Computed values

- Am1 Ca1 H6 Li2 in Fm-3m: DFT-r2SCAN largest atomic moment 6.23 μB, magnetisation 0.84 T, size of the spin polarisation at Fermi level 100 %, lead of parallel spins over the best other order 43 meV per magnetic atom
- MgNiTc2O6 in R32: r²SCAN+U largest atomic moment 1.66 μB, magnetisation 0.00 T, lead of parallel spins over the best other order -163 meV per magnetic atom
- As4 Ba2 Mn2 Sn1 in Pm: DFT-r2SCAN largest atomic moment 4.04 μB, magnetisation 0.00 T, size of the spin polarisation at Fermi level 81 %, lead of parallel spins over the best other order -173 meV per magnetic atom
- Fe1 Mn1 O4 V1 in Imma: DFT-r2SCAN largest atomic moment 3.83 μB, magnetisation 0.31 T, size of the spin polarisation at Fermi level 100 %, lead of parallel spins over the best other order -238 meV per magnetic atom
- Co4 Sn2 Y1 Zr1 in P4/mmm: DFT-r2SCAN largest atomic moment 1.38 μB, magnetisation 0.00 T, size of the spin polarisation at Fermi level 0.0 %, lead of parallel spins over the best other order -59 meV per magnetic atom
- Ag1 F2 in Cmce: DFT-r2SCAN largest atomic moment 0.48 μB, magnetisation 0.00 T, lead of parallel spins over the best other order -67.4 meV per magnetic atom; vs lab value: Ag1 F2 (Pbca): ordered moment 0.7 μB (powder, for Ag, neutron diffraction)
- FeNbMoO7 in R3: DFT-r2SCAN largest atomic moment 3.65 μB, magnetisation 0.00 T, lead of parallel spins over the best other order -19 meV per magnetic atom
- Fe1 Sb3 Sc5 in P6_3/mcm: DFT-r2SCAN largest atomic moment 2.44 μB, magnetisation 0.01 T, size of the spin polarisation at Fermi level 18 %, lead of parallel spins over the best other order 142.9 meV per magnetic atom